disilver oxide in P4_2/mnm was studied in r²SCAN-L, where its V/N equals 16 A^3/atom. In the lab, Ag2O (Pn-3m) shows a volume of 17.98 Å³/atom (diffraction).

ordered Sn0.1Ge0.3Si0.6 in R3m ((0001) biaxial strain, ε = +2.4%) was studied in DFT-PBEsol, where its V/N equals 23 A^3/atom.

LaLiTe2 in R-3m was studied in DFT-r2SCAN, where its V/N equals 32 A^3/atom.

Within r²SCAN+D3(BJ)-ATM+SOC, AgLuPd2 in P4/mmm is found to have a V/N of 17 A^3/atom.

titanium orthosilicate in P6_3mc was studied in DFT-r2SCAN, where its V/N equals 21 A^3/atom.

Within HSEsol, ordered W0.5Mo0.5Si0.5Ge1.5 in Cm (uniaxial strain ∥ [100]: -0.5%) is found to have a V/N of 14 A^3/atom.

Within DFT-HSE06, Ca2N4SnZr in P2/m (6 GPa) is found to have a V/N of 13 A^3/atom.

CsHSn in Ama2 was studied in DFT-r2SCAN, where its V/N equals 34 A^3/atom.

Within DFT-PBEsol, Ni2PdZn3 in P4/mmm is found to have a V/N of 12 A^3/atom.

AlBaGaSn2 in I-4m2 was studied in PET-MAD-S 1.6 (machine-learned potential) (remark: doubtful: it relaxed to a cell whose proportions differ from the given one's by over 8%), where its V/N equals 28 A^3/atom.

Within DFT-PBEsol, ordered Ga0.25Al0.75N in P-43m ((111) biaxial strain, ε = +0.75%) is found to have a V/N of 11 A^3/atom.

TaNbCo6 in Fm-3m (+3% biaxial strain in the (110) plane) was studied in DFT-r2SCAN, where its V/N equals 12 A^3/atom.

Within SevenNet-l3i5 (machine-learned potential), B3InN4 in Cm ((001) biaxial strain, ε = -1%) is found to have a V/N of 9 A^3/atom.

Within AM05, KLu2NbO6 in R3 is found to have a V/N of 14 A^3/atom.

10H-SiC in P3m1 (-1% uniaxial strain along [0001]) was studied in SevenNet-l3i5 (machine-learned potential), where its V/N equals 10 A^3/atom. As measured, unstrained SiC (P3m1) has a volume of 10.34 Å³/atom (diffraction).

LiNiRhTa in I-4m2 was studied in DFT-r2SCAN, where its V/N equals 13 A^3/atom.